Computed values

| compound | space group | case | theory | remark | result | experimental value |
|---|---|---|---|---|---|---|
| CaPb$_{4}$Te$_{2}$Se$_{3}$ | Cm | - | r²SCAN | - | volume 31.2 Å³ per atom | - |
| RbTlIn2ICl3 | Pm | - | GGA-PBEsol | - | mean electronic relative permittivity 4.469; long-wavelength refractive index (mean over directions) 2.114 | - |
| Ba3MgGe2 | Ibam | (100) surface, 11.5 Å film | BEEF-vdW | - | calculated band gap 0.00 eV | - |
| MgO | - | $\mathrm{Re_{Mg}}$, on 1 of 27 sublattice sites | r²SCAN | - | net spin moment of the cell 1 μB | - |
| ZnVO$_{3}$ | Cmcm | - | GGA-PBEsol | - | calculated band gap 0.67 eV | - |
| calcium hexafluorosilicate | Fm-3m | neutral calcium vacancy (VCa), 32-atom supercell | r²SCAN | - | calculated widest gap near the Fermi level 8.216 eV; calculated gap between filled and empty levels 0.000 eV | - |
| Mo$_{8}$P$_{5}$ | Pm | $\mathrm{Sb_{P}}$ (site 3 of 5), on 1 of 10 sublattice sites | LDA | doubtful: it includes the strain energy of another functional's geometry | substitution energy 3.08 eV | - |
| CaHgSn | P63mc | (10-10) surface, 4.2 Å film | GGA-PBEsol | - | density of states within about 0.2 eV of the Fermi level 0.538 states/eV per atom | - |
| Ga$_{2}$Te$_{3}$ | I4$_{1}$md | - | evGW0@r²SCAN | - | calculated widest gap near the Fermi level 1.995 eV; calculated gap between filled and empty levels 1.995 eV | Ga2Te3 (sphalerite type, F-43m): band gap 1.1 eV |
| NbVMo$_{3}$ | Cmcm | (001) face, 6.6 Å thick | BEEF-vdW | - | work function 4.80 eV | - |
| GdRu$_{4}$Sn$_{6}$ | I$\bar{4}$2m | - | HSE | - | net magnetic moment 0.65 μB per atom | - |
| TiNb2Mn3 | P4/mmm | (110) surface, 8.5 Å film | GGA-PBEsol | - | net magnetic moment 0.39 μB per atom | - |
| TiMn$_{12}$ | C2/m | - | r²SCAN | - | density of states within about 0.4 eV of the Fermi level 1.268 states/eV per atom | - |
| CsGeBiBr$_{6}$ | P312 | $\mathrm{Sb_{Bi}}$, 25% Sb doping | r²SCAN | - | calculated widest gap near the Fermi level 3.042 eV; calculated gap between filled and empty levels 3.042 eV | - |
| Cs$_{2}$PtF$_{4}$Cl$_{2}$ | I4/mmm | (100) face, 10.4 Å thick | r²SCAN | - | surface energy 0.18 J/m² | - |
| MgMnF$_{4}$ | C2/c | (001) face, 3.6 Å thick | r²SCAN+rVV10 | - | electron affinity 2.65 eV | - |
| HfSn$_{2}$S$_{3}$Se$_{3}$ | - | $\mathrm{Pb_{Sn}}$ (next to 4 S and 2 Se) in a sheet, 25% Pb doping | r²SCAN+rVV10 | - | ionization potential 6.38 eV | - |
| MgSiPAs | I212121 | Sb substituting for As, 1 in 10 | GGA-PBEsol | - | substitution energy 0.77 eV | - |
| Cu2Sb-type MnAlGe | P4/nmm | In substituting for Al, 1 in 8 | HSE | doubtful | substitution energy 0.44 eV | - |
| Sr$_{2}$CdSb$_{2}$ | Cmc2$_{1}$ | (110) face, 9.1 Å thick | MS0 | doubtful: it includes the strain energy of another functional's geometry | surface energy 0.73 J/m² | - |
| Pb$_{4}$Cd$_{3}$SnSe$_{8}$ | Pm | neutral $\mathrm{Sn_{Pb}}$ (site 1 of 4), 32-atom supercell, elemental reference states | r²SCAN | - | formation energy 0.56 eV | - |
| GaAl3PSb3 | R3m | (11-20) surface, 6.4 Å film | LDA | - | ionization potential 5.22 eV | - |
| NpPt | Cmcm | (010) face, 15.4 Å thick | LDA | - | work function 3.33 eV | - |
| ordered PbSe$_{0.5}$Te$_{0.5}$ | I4$_{1}$/amd | neutral $\mathrm{V_{Pb}}$, calculated in a cell of 32 atoms | r²SCAN | doubtful: the moment doesn't fit the electron count, so bands are partly filled on this k-mesh | net spin moment of the cell 0.774 μB; largest spin moment on one atom 0.153 μB | - |
| W$_{2}$Mo$_{2}$Co | Cm | (010) face, 9.4 Å thick | BEEF-vdW | - | net magnetic moment 0.26 μB per atom | - |
| CuSiO$_{3}$ | Pmma | $\mathrm{Mg_{Si}}$, on 1 of 8 sublattice sites | LC-ωPBE | not the ground state; doubtful | calculated widest gap near the Fermi level 6.089 eV | undoped CuSiO3 (dehydrated dioptase, R-3): band gap 3.52 eV (powder, 300 K, UV-VIS reflectance) |
| LaIr2SnGe | Cmme | Pt substituting for Ir (5-fold site), 1 in 12 | vdW-DF-cx | doubtful: it includes the strain energy of another functional's geometry | substitution energy -0.76 eV | - |
| Ti$_{2}$Mo$_{6}$Al | C2/m | (001) face, 9.6 Å thick | r²SCAN | - | mean distance to the nearest neighbour 2.593 Å; distance between the film's outermost nuclei 8.747 Å; shortest distance between two atoms 2.490 Å | - |
| MnCo$_{2}$Pd$_{3}$Ni$_{9}$ | Cm | - | r²SCAN | doubtful: it includes the strain energy of another functional's geometry | formation energy 0.04 eV per atom | - |
| PtSe | Fm$\bar{3}$m | - | r²SCAN | - | bulk modulus 145 GPa | - |
| MgZn$_{4}$S$_{3}$Te$_{2}$ | Cm | neutral $\mathrm{Cu_{i}}$, calculated in a cell of 30 atoms | HSE | doubtful | net spin moment of the cell 0.500 μB; largest spin moment on one atom 0.048 μB | - |
| Ag$_{8}$In$_{2}$Sn | C2/m | - | GGA-PBEsol | - | density of states within about 0.4 eV of the Fermi level 0.275 states/eV per atom; shear modulus (Hill average) 25.53 GPa; Young's modulus (Hill average) 70.54 GPa; Poisson's ratio (Hill average) 0.382; longitudinal speed of sound in a polycrystal 3.632 km/s; transverse speed of sound in a polycrystal 1.588 km/s | - |